First-principles data

Compound; Symmetry; System; Method; Remark; Volume [Å³ per atom]; observed
Al4NAs3; #25; -; PET-OMat-S (machine-learned potential); -; 19; -
CuLiIBr; #156; -; PET-MAD-S 1.6 (machine-learned potential); -; 27; -
BAs; #194; (0001) plane strained biaxially by -1%; LDA; -; 17; unstrained BAs (F-43m): volume 13.63 Å³/atom (diffraction)
SnWS4; #164; -; r2SCAN+D3(BJ); -; 20; -
ordered Ta0.5Nb0.5C; #187; -; PET-OMat-S (machine-learned potential); -; 12; -
V2MnCoSb2; R3m; -; MACE-MPA-0 (machine-learned potential); -; 16; -
InBN2; #115; -; LDA; -; 10; -
cubic CrLaO3; -; -; PBEsol; not the ground state; 11; volume 11.86 Å³/atom (diffraction)
AgS; #15; (001) plane strained biaxially by -1.6%; LDA; -; 18; -
Zn5SSe2Te2; #160; -1.2% uniaxial strain parallel to [11-20]; PBE; -; 25; -
rutile SnO2; #136; (110) plane strained biaxially by +2%; r²SCAN; -; 12; unstrained SnO2 (P42/mnm): volume 11.92 Å³/atom (diffraction)
PbCdSTe; P4/mmm; at 0.5 GPa; PBE; -; 28; -
alpha-SnO; P4/nmm; -1.2% biaxial strain in the (001) plane; PBE+D3(BJ); -; 17; unstrained SnO (P4/nmm): volume 17.48 Å³/atom (diffraction)
NbW2Mo; Pm; +1.5% uniaxial strain along [100]; r²SCAN; -; 16; -
WHfO5; #31; (010) plane strained biaxially by +0.5%; PET-OMat-S (machine-learned potential); -; 15; -
AlInCu; #38; +0.5% uniaxial strain parallel to [100]; PBE; -; 18; -
ordered In0.8Al0.2Sb; #160; -; PBEsol; -; 34; -
InCsO2; #194; under an applied pressure of 4 GPa; MACE-MPA-0+D3(BJ) (machine-learned potential); -; 17; -
Hg2Li3SbO6; #12; -; PET-OMat-S (machine-learned potential); -; 12; -
Mo2W; #69; +2% uniaxial strain parallel to [010]; PBE; -; 16; -
Mo2Nb3CN4; #38; (001) plane strained biaxially by -1.5%; PBE; -; 10; -
Pb3Ge5; #6; -; PBEsol; -; 28; -
B2 TiPd; Pm-3m; -; MEAM (force field); -; 16; volume 16.08 Å³/atom (diffraction)
3C-GaP; -; -; GFN1-xTB (tight binding); -; 23; volume 20.24 Å³/atom (diffraction)
Al2Cu3Ni3; #160; under an applied pressure of 3 GPa; r²SCAN; -; 11; -
ZnSiO3; #72; -; SevenNet-0 (machine-learned potential); -; 14; ZnSiO3 (C2/c): volume 11.05 Å³/atom (diffraction)
W2MoTa; #216; -; r²SCAN; -; 16; -
NbPb2LaO6; #38; -; MACE-MPA-0+D3(BJ) (machine-learned potential); -; 18; -
LaAlO3; P3m1; -; r²SCAN; -; 13; LaAlO3 (Pm-3m): volume 11.11 Å³/atom (diffraction)
RuCu2Al; Fm-3m; -; r²SCAN; -; 13; -
TiSiC2; #160; +3.6% uniaxial strain parallel to [0001]; PET-OMAD-S (machine-learned potential); -; 12; -
NbHfN2; #187; -; rev-vdW-DF2; -; 13; -